compound  symmetry  case  observed  functional  remark  result
Ga₆Te₃Se₂S  -  isolated sheet  -  PET-OMAD-S (machine-learned potential)  doubtful: the cell and its end members may not have kept one structure  energy of mixing from Ga2TeSe and Ga2TeS as such sheets -1.842 meV/atom
CuPt-ordered InAlP₂(112̄0) surface  -  6.0 Å thick film  In0.5Al0.5P (zincblende random alloy, F-43m): smallest direct gap = 2.6 eV (film, low-temperature optical absorption)  HSE06@PBE  -  calculated smallest direct gap 1.252 eV
Si2CGe  P3m1  -  -  PET-OMat-S (machine-learned potential)  -  volume 16 Å³/atom
InGa3Al2N6  P-4m2  -  -  PBE  -  lattice constant a 3.237 Å; lattice constant c 13.76 Å
orthorhombic SnGe₂C₃(010) surface  Imm2, #44  15.0 Å film with H-terminated surfaces  -  r2SCAN  -  electron affinity 2.5 eV
Mo(110) surface  -  11.1 Å thick film  bulk Mo (Im-3m): band gap = 0 eV (a metal, no gap)  r2SCAN+D3(BJ)-ATM+SOC  -  calculated band gap 0.0 eV
rhombohedral CaMg₄O₅  R3̄m, #166  neutral calcium-site vacancy, calculated in a cell of 40 atoms  -  PBE0  -  calculated gap between filled and empty levels 0.000 eV; net spin moment of the cell 1.998 μB; largest spin moment on one atom 0.281 μB
tetragonal ZrN  I4/mmm, #139  zirconium-site molybdenum, 1-in-16 doping, with -0.75% equibiaxial strain parallel to (001)  -  PET-OMat-S (machine-learned potential)  -  substitution energy 3.2 eV
trigonal In₃GaN₃As(112̄0) surface  P3m1, #156  3.6 Å thick film  -  r2SCAN+rVV10  -  calculated smallest direct gap 1.681 eV
Fe4Pt5Ni7  Cmm2  -  -  PBEsol  -  magnetic moment 1.2 μB/atom
monoclinic SnGe₃SSe₃  Pm, #6  germanium-site bismuth (next to 1 S and 2 Se), substituted fraction x = 1/12  -  rVV10  -  substitution energy 0.6 eV
Ge₂PBr  -  bromine-site tellurium in a sheet, substituted fraction x = 1/8  -  PBEsol  -  substitution energy 1.5 eV
monoclinic ZrTi₂N₃(100) surface  C2/m, #12  19.6 Å thick film  -  PBEsol  -  density of states within about 0.2 eV of the Fermi level 0.378 states/eV per atom
rhombohedral GaAl₃As₃Bi  R3m, #160  neutral gallium-site vacancy, calculated in a cell of 32 atoms  -  r2SCAN  doubtful: the moment doesn't fit the electron count, so bands are partly filled on this k-mesh  net spin moment of the cell 1.223 μB; largest spin moment on one atom 0.183 μB
tetragonal NaLiBa₂H₆  I4/mmm, #139  -  -  SevenNet-l3i5 (machine-learned potential)  -  volume 14 Å³/atom
α-GeSe  Pnma, #62  isolated sheet, 2-layer  GeSe (Pnma): electron affinity = 4.27 eV (ionisation energy less the band gap)  LDA  -  electron affinity 3.8 eV